LDA predicts that B3 AlAs has a volume of 22.4 Å³ per atom. In experiments on AlAs (F-43m), the volume is 22.67 Å³/atom (diffraction).

HSE06 predicts that niobium vanadium fluoride (NbVF6) (I4/mmm) has a volume of 16.5 Å³ per atom.

r2SCAN gives V2Ru (C2/m) a volume of 13.2 Å³ per atom.

r2SCAN gives scandium indium yttrium nitride (Sc4InYN6) (C2/m) a volume of 12.2 Å³ per atom.

PET-OMAD-S (machine-learned potential) gives intermetallic W2Nb (Cmcm) ((100) in-plane biaxial strain of -1.2%) a volume of 16.1 Å³ per atom.

HSE06 gives magnesium indium gallium oxide (MgIn3Ga2O8) (Imm2) a volume of 12.3 Å³ per atom.

LDA gives rubidium potassium calcium hydride (RbKCaH4) (I4mm) a volume of 18.3 Å³ per atom.

HSE06+D3(BJ) predicts that ordered InSe0.75S0.25 (R3m) (at a pressure of 1 GPa) has a volume of 26.6 Å³ per atom.

MS-B86bl predicts that YNa2SbTe4 (P2/m) has a volume of 32.5 Å³ per atom.

r2SCAN+SOC gives molybdenum bismuth arsenide (MoBiAs) (C2/m) a volume of 23.5 Å³ per atom.

HSE12s predicts that Sc3GaN3As (P3m1) has a volume of 16.0 Å³ per atom.

AM05 predicts that indium nitride (InN) (F-43m) (at a pressure of 2.5 GPa) has a volume of 15.2 Å³ per atom. Experiment gives InN (P63mc) at ambient pressure a volume of 15.39 Å³/atom (diffraction).

HSE06 predicts that Ga2In2PSbAsN (Pm) has a volume of 22.7 Å³ per atom.

TM gives ordered Mo3Ge0.5Si0.5 (Pm-3) a volume of 14.8 Å³ per atom.

PBEsol gives B2 AlRh (Pm-3m) ((111) in-plane biaxial strain of +1%) a volume of 13.3 Å³ per atom.

SevenNet-l3i5 (machine-learned potential) gives strontium iridium iron germanide (SrIrFeGe2) (F222) a volume of 19.1 Å³ per atom.

MACE-MPA-0 (machine-learned potential) gives cadmium zinc oxide (Cd2Zn5O7) (R3m) a volume of 13.6 Å³ per atom.

r2SCAN gives Ca2SrBaO2Te2 (P3m1) ((0001) in-plane biaxial strain of +1.2%) a volume of 30.0 Å³ per atom.

r2SCAN predicts that t-HfO2 (at a pressure of 5 GPa) has a volume of 10.7 Å³ per atom. Experiment gives HfO2 (P21/c) at ambient pressure a volume of 11.53 Å³/atom (diffraction).

PET-OMAD-S (machine-learned potential) gives intermetallic Nb3W5 (Im-3m) a volume of 16.3 Å³ per atom.

PBEsol+D3(BJ) gives ceria (CeO2) (Fm-3m) a volume of 12.9 Å³ per atom. When it is measured, the volume is 13.20 Å³/atom (diffraction).

LDA predicts that rubidium gold chloride (Rb2AuCl) (Fm-3m) has a volume of 29.0 Å³ per atom.

PBEsol predicts that intermetallic Sr4Ag (Pm-3m) has a volume of 46.9 Å³ per atom.

PBEsol gives PdAlO2 (P63/mmc) a volume of 10.3 Å³ per atom.